Relaxed structures from a DFT study of AlN (P63mc) with C on 6.25% of the Al sites (3.0×10²¹ cm⁻³); periodic array of neutral dopants, at the undoped r2SCAN lattice

They can include metastable forms, forms that only their symmetry keeps from distorting, and reference structures, such as a clean host or a free molecule. Many lattices were held, and may come from another functional.

A doped cell (15 Al, 1 C and 16 N atoms, net moment 1 μB), relaxed in r2SCAN on the undoped crystal's lattice:
32
Lattice="3.1071 -5.3816 0 -6.2141 0 0 0 0 -9.9581" pbc="T T T"
Al -0.028 -3.557 -9.938
Al -4.644 -0.887 -9.925
Al -1.54 -0.937 -9.938
C -2.824 -3.425 -9.775
N -2.988 -3.519 -8.274
N -4.599 -0.861 -8.051
N 0.062 -3.536 -8.047
N -1.478 -0.869 -8.047
Al 1.623 -4.444 -7.556
Al -1.479 -4.451 -7.487
Al -3.041 -1.746 -7.487
Al 0.065 -1.756 -7.442
N -1.543 -4.463 -5.588
N 1.592 -4.462 -5.625
N -3.083 -1.795 -5.588
N 0.052 -1.764 -5.551
Al 0.022 -3.568 -4.991
Al -1.525 -0.888 -4.991
Al -3.097 -3.582 -4.948
Al -4.616 -0.871 -4.938
N -3.168 -3.623 -3.056
N -0.047 -3.573 -3.103
N -1.564 -0.945 -3.103
N -4.622 -0.874 -2.986
Al 1.462 -4.537 -2.46
Al 0.005 -1.791 -2.488
Al -1.599 -4.436 -2.41
Al -3.088 -1.858 -2.41
N 1.073 -4.762 -0.704
N 0.036 -1.773 -0.584
N -1.765 -4.282 -0.428
N -3.037 -2.079 -0.428

A doped cell (Al15CN16, net moment 1 μB), relaxed in r2SCAN on the undoped crystal's lattice:
{"group": "P3m1", "cell": {"a": 6.214, "c": 9.958}, "sites": [["Al", "1b", "1/3", "2/3", 0.2437], ["Al", "1b", "1/3", "2/3", 0.7501], ["Al", "1c", "2/3", "1/3", 0.5133], ["Al", "3d", 0.1655, 0.331, 0.9978], ["Al", "3d", 0.1662, 0.3324, 0.4967], ["Al", "3d", 0.3355, 0.1677, 0.747], ["Al", "3d", 0.3417, 0.1708, 0.2547], ["C", "1c", "2/3", "1/3", 0.0456], ["N", "1b", "1/3", "2/3", 0.0554], ["N", "1b", "1/3", "2/3", 0.556], ["N", "1c", "2/3", "1/3", 0.3197], ["N", "1c", "2/3", "1/3", 0.7805], ["N", "3d", 0.1658, 0.3317, 0.8091], ["N", "3d", 0.1666, 0.3333, 0.302], ["N", "3d", 0.3256, 0.1628, 0.5539], ["N", "3d", 0.4047, 0.2024, 0.0585]]}
